According to SCAN, the Ga<sub>2</sub>AlAsSb<sub>2</sub> (11-20) surface in P3m1 (film thickness 4.2 Å) has a computed minimum direct band gap of 1.671 eV.
In the lab, BN (hexagonal layered, P63/mmc) shows a smallest direct gap of 6.36 eV (film, 300 K, photocurrent excitation spectroscopy). According to DFT-PBEsol, the w-BN (11-20) surface in P6<sub>3</sub>mc (film thickness 5.1 Å) has a computed minimum direct band gap of 3.840 eV.
At the DFT (r2SCAN) level, the (0 1 0) surface plane of barium silver titanium sulfide BaAg<sub>2</sub>TiS<sub>4</sub> in I222 (film thickness 7.0 Å) shows a computed minimum direct band gap of 1.515 eV.
According to HSE06@PBE, ordered Ga<sub>0.4</sub>Al<sub>0.6</sub>Sb in Cm has a computed minimum direct band gap of 1.190 eV.
According to HSE06@PBE, a 2D slab of Si<sub>2</sub>Ge<sub>2</sub>H (F-terminated in place of the outermost H) has a computed minimum direct band gap of 1.150 eV.
At the DFT-PBEsol level, the TlSbSn<sub>2</sub>O<sub>6</sub> (0 1 0) surface in Amm2 (film thickness 5.8 Å) shows a computed minimum direct band gap of 2.652 eV.
At the rev-vdW-DF2 level, a 2D slab of aluminum selenide AlSe in C2/m (4 monolayers) shows a computed minimum direct band gap of 2.234 eV.
When bulk ZnGeN2 (orthorhombic, Pna21) is measured, the band gap is 3.3 eV. At the hybrid DFT (HSE06) level, the ZnGeN<sub>2</sub> (11-20) surface in P3m1 (film thickness 9.6 Å) shows a computed minimum direct band gap of 1.085 eV.
According to DFT (r2SCAN), the (10-10) surface plane of tin carbide SnC in P6<sub>3</sub>mc (slab thickness 12.3 Å, H-passivated) has a computed minimum direct band gap of 1.810 eV.
According to PBE0@PBE, the beta-Li<sub>5</sub>AlO<sub>4</sub> (0 1 0) surface (film thickness 12.8 Å) has a computed minimum direct band gap of 5.410 eV.
According to DFT-PBE, the (110) surface of BaWO4 in I41/amd (11.3 Å film) has a computed minimum direct band gap of 4.188 eV.
At the HSE06@PBE level, the ordered Ge<sub>0.5</sub>Si<sub>0.5</sub>O<sub>2</sub> (1 0 0) surface in Cmmm (film thickness 9.2 Å) shows a computed minimum direct band gap of 4.228 eV.
When bulk TiO2 (anatase, I41/amd) is measured, the smallest direct gap is 3.5 eV. According to hybrid DFT (HSE06), the alpha-PbO2-type TiO<sub>2</sub> (0 1 0) surface (film thickness 11.2 Å) has a computed minimum direct band gap of 4.140 eV.
When bulk AlP (zincblende, F-43m) is measured, the smallest direct gap is 3.62 eV (300 K, excitonic gap, photoluminescence). According to PBE0@PBE, the wurtzite AlP (11-20) surface in P6<sub>3</sub>mc (film thickness 11.7 Å) has a computed minimum direct band gap of 3.250 eV.
In experiments on GaS (P63/mmc), the smallest direct gap is 2.79 eV (powder, diffuse reflectance). At the revPBE+D3(BJ) level, β-GaS in P63/mmc shows a computed minimum direct band gap of 1.623 eV.
In experiments on BAs (zinc blende, F-43m), the smallest direct gap is 4.12 eV (300 K, spectroscopic ellipsometry). According to DFT (LDA), BAs in P3m1 has a computed minimum direct band gap of 0.659 eV.
According to HSE06@PBE, orthorhombic ZnSiN<sub>2</sub> has a computed minimum direct band gap of 5.201 eV.
According to optB88-vdW, the ordered Ga<sub>0.4</sub>Al<sub>0.6</sub>As<sub>0.8</sub>Sb<sub>0.2</sub> (11-20) surface in R3m (film thickness 8.2 Å) has a computed minimum direct band gap of 1.380 eV.
At the hybrid DFT (HSE06) level, MgTe3 in P-421m shows a computed minimum direct band gap of 1.183 eV.
When SnO2 (P42/mnm) is measured, the band gap is 3.6 eV (n-type). At the HSE06@PBE level, SnO2 in P-3m1 shows a computed minimum direct band gap of 3.313 eV.
At the PBE0@PBE level, the gallium aluminum phosphide GaAl<sub>2</sub>P<sub>3</sub> in Imm2 shows a computed minimum direct band gap of 3.295 eV.
According to HSE06@PBE, the (1 0 0) surface plane of aluminum tantalum oxide AlTaO<sub>4</sub> in C2/m (film thickness 5.8 Å) has a computed minimum direct band gap of 6.332 eV.
According to DFT-PBEsol, B2NP in P3m1 (remark: doubtful: the gap is so narrow that the bands may be crossed or inverted) has a computed minimum direct band gap of 0.879 eV.
In the lab, bulk Al2O3 (corundum, R-3c) shows a band gap of 9.1 eV (300 K, normal-incidence specular reflectance). At the PBE+D3(BJ) level, the theta-Al<sub>2</sub>O<sub>3</sub> (1 1 0) surface in C2/m (film thickness 8.6 Å) shows a computed minimum direct band gap of 3.285 eV.